DFT results

## GeSi2N4 [Pm], +0.75% biaxial strain in the (100) plane
PBE results
V/N: 11.4 A^3/atom

## Sb2Se2Te [R3m, rhombohedral]
LDA results
V/N: 27.4 A^3/atom
experiment: volume 28.79 Å³/atom (diffraction)

## HfZrCo6B [P4mm, tetragonal], ε_biax = -2.4% in the (100) plane
PBE results
V/N: 11.7 A^3/atom

## PbSi3Ge4 [P3m1, trigonal], ε_biax = -3% in the (0001) plane
MACE-MPA-0 (machine-learned potential) results
V/N: 23.2 A^3/atom

## NbSiC2 [P3m1, trigonal], ε_biax = -2% in the (0001) plane
PET-OMAD-S (machine-learned potential) results
V/N: 11.9 A^3/atom

## MgHgSe2 [P3m1, trigonal], -0.75% uniaxial strain parallel to [1-100]
SevenNet-l3i5 (machine-learned potential) results
V/N: 28.9 A^3/atom

## Ba2AgAuP2 [P-6m2]
PBE results
V/N: 26.5 A^3/atom

## orthorhombic TiNiSi
PBE results
V/N: 13.2 A^3/atom
experiment: volume 13.19 Å³/atom (diffraction)

## ZrTi [Pm-3m, cubic], at 10 GPa
rSCAN results
V/N: 18.1 A^3/atom

## Cu4In [P-6m2]
PBEsol results
V/N: 13.7 A^3/atom

## TiSi3O8 [P-4m2, tetragonal], +1% uniaxial strain parallel to [001]
PET-OMat-S (machine-learned potential) results
V/N: 19.1 A^3/atom

## GaI3O9 [P63, hexagonal]
SevenNet-0 (machine-learned potential) results
V/N: 15.4 A^3/atom
experiment: volume 14.56 Å³/atom (290 K, diffraction)

## α′-gallium(III) sulfide [Cc, monoclinic]
r²SCAN results
V/N: 22.0 A^3/atom
experiment: volume 21.34 Å³/atom (294 K, diffraction)

## rhombohedral barium titanate
PBEsol results
V/N: 12.7 A^3/atom
experiment: volume 12.84 Å³/atom (diffraction)

## beryllium chloride (BeCl2) [P-3m1, trigonal]
PBE+D3(BJ) results
V/N: 17.3 A^3/atom
experiment: BeCl2 (Ibam): volume 22.58 Å³/atom (diffraction)

## Pd2SnGe [Pmn21], -1% uniaxial strain along [100]
PET-OMat-S (machine-learned potential) results
V/N: 18.2 A^3/atom